Calculated properties

La3Y3MgS8 (lanthanum yttrium magnesium sulfide) (R-3m) by r²SCAN → shear modulus 44.0 GPa, Young's modulus 112 GPa, Poisson ratio 0.27, density 4.41 g/cm³, hydrostatic bulk modulus 80.0 GPa, universal anisotropy index 1.3
AuSn2As (gold tin arsenide) (R-3m) by r²SCAN → shear modulus 32.6 GPa, Young's modulus 85.2 GPa, Poisson ratio 0.31, density 9.04 g/cm³, hydrostatic bulk modulus 71.8 GPa, universal anisotropy index 1.6
La4Pd12Ga (Im-3m) by r²SCAN → shear modulus 25.5 GPa, Young's modulus 71.4 GPa, Poisson ratio 0.40, density 9.93 g/cm³, hydrostatic bulk modulus 121 GPa, universal anisotropy index 0.20
GdCuO2 (gadolinium copper oxide) (P63/mmc) by r²SCAN → shear modulus 32.2 GPa, Young's modulus 88.9 GPa, Poisson ratio 0.38, density 6.56 g/cm³, hydrostatic bulk modulus 120 GPa, universal anisotropy index 3.8
K2Li2PaSe4 (C2/m) by r2SCAN+rVV10 → shear modulus 18.0 GPa, Young's modulus 45.5 GPa, Poisson ratio 0.26, density 4.50 g/cm³, hydrostatic bulk modulus 32.0 GPa, universal anisotropy index 0.84
Bi17W3O33 (bismuth tungsten oxide) (P1) by r2SCAN+U → shear modulus 25.8 GPa, Young's modulus 65.5 GPa, Poisson ratio 0.27, density 9.01 g/cm³, hydrostatic bulk modulus 43.5 GPa, universal anisotropy index 0.97
Ba6OSe3S2 (C2/m) by r2SCAN+rVV10 → shear modulus 23.9 GPa, Young's modulus 60.9 GPa, Poisson ratio 0.27, density 4.90 g/cm³, hydrostatic bulk modulus 44.8 GPa, universal anisotropy index 0.57
Hf4AlSi (hafnium aluminum silicide) (I422) by r²SCAN → shear modulus 87.4 GPa, Young's modulus 215 GPa, Poisson ratio 0.23, density 11 g/cm³, hydrostatic bulk modulus 132 GPa, universal anisotropy index 0.23
B2 potassium fluoride by r²SCAN → shear modulus 21.7 GPa, Young's modulus 55.7 GPa, Poisson ratio 0.28, density 3.00 g/cm³, hydrostatic bulk modulus 42.7 GPa, universal anisotropy index 2.5; vs observed: bulk modulus 37 GPa (8-coordinate, high-pressure phase); KF (Fm-3m): Young's modulus 41 GPa, Poisson's ratio 0.275 (isotropic average of measured elastic constants); KF (cubic, Fm-3m): density 2.48 g/cm³ (298 K); KF (rock salt, Fm-3m): shear modulus 16.41 GPa (300 K, Hill average of single-crystal constants, ultrasonic pulse)
La-Mg-Ir compound La2MgIr2 (Immm) by r²SCAN → shear modulus 18.3 GPa, Young's modulus 51.7 GPa, Poisson ratio 0.41, density 9.90 g/cm³, hydrostatic bulk modulus 92.6 GPa, universal anisotropy index 2.5
Ni2IrB (nickel iridium boride) (Cmcm) by r²SCAN → shear modulus 88.1 GPa, Young's modulus 239 GPa, Poisson ratio 0.35, density 13 g/cm³, hydrostatic bulk modulus 272 GPa, universal anisotropy index 0.70
MgPd5Se (magnesium palladium selenide) (P4/mmm) by r²SCAN → shear modulus 50.0 GPa, Young's modulus 134 GPa, Poisson ratio 0.34, density 9.44 g/cm³, hydrostatic bulk modulus 140 GPa, universal anisotropy index 0.38
RhSi4P4 (P1) by r²SCAN → shear modulus 46.4 GPa, Young's modulus 122 GPa, Poisson ratio 0.31, density 3.69 g/cm³, hydrostatic bulk modulus 108 GPa, universal anisotropy index 0.78
FeTi3Sn2(PO4)6 (P1) by r2SCAN+U → shear modulus 38.6 GPa, Young's modulus 92.3 GPa, Poisson ratio 0.20, density 3.54 g/cm³, hydrostatic bulk modulus 48.7 GPa, universal anisotropy index 0.32
Sc-Ni-Zn compound ScNi2Zn (Fm-3m) by r²SCAN → shear modulus 32.3 GPa, Young's modulus 90.0 GPa, Poisson ratio 0.39, density 7.08 g/cm³, hydrostatic bulk modulus 138 GPa, universal anisotropy index 8.4
C20H20Cl2MnN4O2 (P-1) by r2SCAN+rVV10 → shear modulus 5.7 GPa, Young's modulus 15.4 GPa, Poisson ratio 0.34, density 1.66 g/cm³, hydrostatic bulk modulus 13.2 GPa, universal anisotropy index 17
RhAsSe (P213) by r²SCAN → shear modulus 92.3 GPa, Young's modulus 228 GPa, Poisson ratio 0.23, density 8.02 g/cm³, hydrostatic bulk modulus 143 GPa, universal anisotropy index 0.26; vs observed: RhAsSe (pyrite-type derivative): density 8.16 g/cm³ (298 K, X-ray density)
LaRuGa3 (Pm-3m) by r²SCAN → shear modulus 56.3 GPa, Young's modulus 144 GPa, Poisson ratio 0.28, density 7.85 g/cm³, hydrostatic bulk modulus 107 GPa, universal anisotropy index 0.31
La2MgO4 (lanthanum magnesium oxide) (I4/mmm) by r²SCAN → shear modulus 86.6 GPa, Young's modulus 218 GPa, Poisson ratio 0.26, density 6.40 g/cm³, hydrostatic bulk modulus 148 GPa, universal anisotropy index 0.09
VFeAs2 (Pmn21) by r²SCAN → shear modulus 83.9 GPa, Young's modulus 206 GPa, Poisson ratio 0.22, density 7.15 g/cm³, hydrostatic bulk modulus 123 GPa, universal anisotropy index 0.34
Ca2TiIr4Ge3 (calcium titanium iridium germanide) (P-4m2) by r²SCAN → shear modulus 55.2 GPa, Young's modulus 147 GPa, Poisson ratio 0.33, density 10.2 g/cm³, hydrostatic bulk modulus 146 GPa, universal anisotropy index 0.25
CdCN3H6I3 (Cc) by r2SCAN+rVV10 → shear modulus 4.4 GPa, Young's modulus 11.6 GPa, Poisson ratio 0.33, density 3.54 g/cm³, hydrostatic bulk modulus 11.1 GPa, universal anisotropy index 1.6
monoclinic CeTaO4 (P21/c) by r2SCAN+U → shear modulus 60.7 GPa, Young's modulus 160 GPa, Poisson ratio 0.32, density 7.91 g/cm³, hydrostatic bulk modulus 141 GPa, universal anisotropy index 1.3
Rh2UO6 (rhodium uranium oxide) (P42/mnm) by r²SCAN → shear modulus 66.0 GPa, Young's modulus 180 GPa, Poisson ratio 0.37, density 8.43 g/cm³, hydrostatic bulk modulus 222 GPa, universal anisotropy index 2.8
ScSb (P63/mmc) by r2SCAN+rVV10 → shear modulus 44.3 GPa, Young's modulus 110 GPa, Poisson ratio 0.25, density 5.39 g/cm³, hydrostatic bulk modulus 72.1 GPa, universal anisotropy index 0.56; vs observed: ScSb (Fm-3m): bulk modulus 58 GPa
Ta-Nb-V compound Ta2Nb5V (I4/mmm) by r²SCAN → shear modulus 43.8 GPa, Young's modulus 121 GPa, Poisson ratio 0.38, density 10.3 g/cm³, hydrostatic bulk modulus 168 GPa, universal anisotropy index 0.32
Sc-Pd-Au compound ScPd2Au6 (C2/m) by r²SCAN → shear modulus 39.9 GPa, Young's modulus 110 GPa, Poisson ratio 0.38, density 15.6 g/cm³, hydrostatic bulk modulus 151 GPa, universal anisotropy index 0.65
Mg5ZnIn2 (I4/mmm) by r²SCAN → shear modulus 20.2 GPa, Young's modulus 53.0 GPa, Poisson ratio 0.31, density 4.04 g/cm³, hydrostatic bulk modulus 46.2 GPa, universal anisotropy index 0.07
AgCuCdSiTe4 (I-4) by r2SCAN+rVV10 → shear modulus 18.6 GPa, Young's modulus 49.8 GPa, Poisson ratio 0.34, density 5.85 g/cm³, hydrostatic bulk modulus 52.2 GPa, universal anisotropy index 0.83
La-Ir-Zn compound La4Ir2Zn (Cm) by r²SCAN → shear modulus 12.6 GPa, Young's modulus 34.7 GPa, Poisson ratio 0.38, density 8.28 g/cm³, hydrostatic bulk modulus 47.1 GPa, universal anisotropy index 1.5
YIrSb (yttrium iridium antimonide) (Pnma) by r²SCAN → shear modulus 52.1 GPa, Young's modulus 139 GPa, Poisson ratio 0.33, density 10.5 g/cm³, hydrostatic bulk modulus 133 GPa, universal anisotropy index 0.47
double perovskite NaCa2IO6 by r²SCAN → shear modulus 51.7 GPa, Young's modulus 130 GPa, Poisson ratio 0.25, density 4.27 g/cm³, hydrostatic bulk modulus 87.6 GPa, universal anisotropy index 0.20